DFT results

Formula; Symmetry; System; Theory; Remark; Result; expt.
RbZnP; P4/nmm, no. 129; -; DFT (PBEsol); -; volume 23 Å³/atom; -
MgCoMn3O8; P63mc, no. 186; -; PBEsol+SOC; not the ground state; "largest spin moment on one atom 2.722 μB; largest orbital moment on one atom, in size 0.158 μB"; -
Ca2FeCo3Si2P2; C2, no. 5; +1.2% biaxial strain in the (001) plane; DFT (PBEsol); without LO-TO splitting; highest zone-center phonon frequency 406 cm-1; -
Y2S3; R-3c; -; r2SCAN meta-GGA; -; calculated smallest direct gap 3.059 eV; Y2S3 (monoclinic, P21/m): band gap 2.58 eV
ordered Hf0.25Ti0.75P; Pm-3m, no. 221; -; DFT (PBEsol); -; volume 16 Å³/atom; -
Zr2BiSb; R3m, no. 160; -; HSE06 hybrid DFT; -; volume 25 Å³/atom; -
SnSiGe2; Pmm2; -2.4% uniaxial strain along [100]; TPSS; -; "energy relative to the unstrained cell 4.154 meV/atom; uniaxial stress, positive in tension -2.394 GPa"; -
CdHgZn2S4; P-42m, no. 111; +1.8% shear strain between [110] and [001]; HSE06 hybrid DFT; without LO-TO splitting; highest zone-center phonon frequency 304 cm-1; -
KNa5H4F2; Cm, no. 8; -; DFT (PBEsol); -; "shear modulus (Hill average) 19.36 GPa; Young's modulus (Hill average) 46.95 GPa; highest zone-centre vibration of the computed cell 912.5 cm⁻¹; energy of mixing from K3H2F and Na3H2F in the P-3m1 structure 20.66 meV/atom; Poisson's ratio (Hill average) 0.213; longitudinal speed of sound in a polycrystal 5.318 km/s"; -
Co2FeAl; P4/mmm, no. 123; -; r²SCAN+rVV10; -; net magnetic moment 1.3 μB/atom; Co2FeAl (Fm-3m): saturation moment per atom 1.38 μB
RbAgSeTe2; C2/c, no. 15; -; MACE-MPA-0 (machine-learned potential); without LO-TO splitting; highest zone-center phonon frequency 162 cm-1; -
Sc6Ga2N; Fm-3m; -; SCAN; -; density of states within about 0.2 eV of the Fermi level 0.903 states/eV per atom; -
hexagonal CrSi2; -; -; HSE06 hybrid DFT; -; volume 11 Å³/atom; volume 12.02 Å³/atom (diffraction)
CaMnS2O8; C2/m, no. 12; -; HSE06 hybrid DFT; -; mean distance from the Mn site to its 6 nearest neighbours 2.198 Å; -
ZnSnO3; C2/m, no. 12; -; r²SCAN+rVV10; -; mean electron effective mass 0.25 m_e; -
BaZn2GeSn; I4mm, no. 107; -; r²SCAN+SOC; -; calculated band gap 0.0 eV; -
Ba2Rh; P-3m1; -; DFT (PBEsol); -; bulk modulus 12 GPa; -
CsRhSe2; R-3m, no. 166; -; DFT (PBEsol); -; bulk modulus 59 GPa; -
TiAu4; I4/m, no. 87; -; DFT (PBEsol); without LO-TO splitting; highest zone-center phonon frequency 208 cm-1; -
LuTiAl6; P-6m2, no. 187; -; DFT (PBEsol); -; phonon-limited resistivity at 300 K 42 μΩ cm; -
Ni3Au3Pd2; C222, no. 21; -; DFT (PBEsol); -; "density of states within about 0.4 eV of the Fermi level 1.335 states/eV per atom; spin polarisation near the Fermi level -48.25 %; shear modulus (Hill average) 41.28 GPa; Young's modulus (Hill average) 115.7 GPa; highest zone-centre vibration of the computed cell 227.8 cm⁻¹; largest spin moment on one atom 0.677 μB"; -
ScPt2Zn; I4/mmm; -; HSE06 hybrid DFT; -; "elastic constant C13 133.6 GPa; elastic constant C33 246.6 GPa; elastic constant C44 88.72 GPa; Poisson's ratio (Hill average) 0.311; longitudinal speed of sound in a polycrystal 4.487 km/s; transverse speed of sound in a polycrystal 2.351 km/s"; -
Rh3Ag2Sb; P-3m1, no. 164; +1.2% biaxial strain in the (0001) plane; r2SCAN meta-GGA; -; calculated band gap 0.0 eV; -
La2Al2SeS3; Pm, no. 6; -; r2SCAN meta-GGA; -; "mean distance from Se to its nearest neighbour 2.394 Å; mean distance from S to its nearest neighbour 2.513 Å"; -
WGeSi; Fdd2, no. 43; -; HSE06 hybrid DFT; -; calculated band gap 0.0 eV; -
ZnBe4S2Se3; Imm2; -; HSE06 hybrid DFT; -; calculated smallest direct gap 3.371 eV; -
Na2H4O2BrI; Pmm2, no. 25; -; r²SCAN+D3(BJ)-ATM; -; "mean electronic relative permittivity 2.621; long-wavelength refractive index (mean over directions) 1.619"; -
SrBe2P2; I4/mmm; -; r2SCAN meta-GGA; -; hole mass (harmonic mean over directions) 0.250 m_e; -
YRuAl; P-6m2, no. 187; -; PET-OMAD-S (machine-learned potential); -; bulk modulus 105 GPa; -
KBa2O6At; R-3; -; r2SCAN meta-GGA; -; volume 17 Å³/atom; -
GeSi5C5Sn; P3m1, no. 156; -0.8% biaxial strain in the (0001) plane; HSE06 hybrid DFT; -; density of states within about 0.4 eV of the Fermi level 0.099 states/eV per atom; -
RhGaBr6; C2, no. 5; -; DFT-LDA; -; calculated smallest direct gap 1.574 eV; -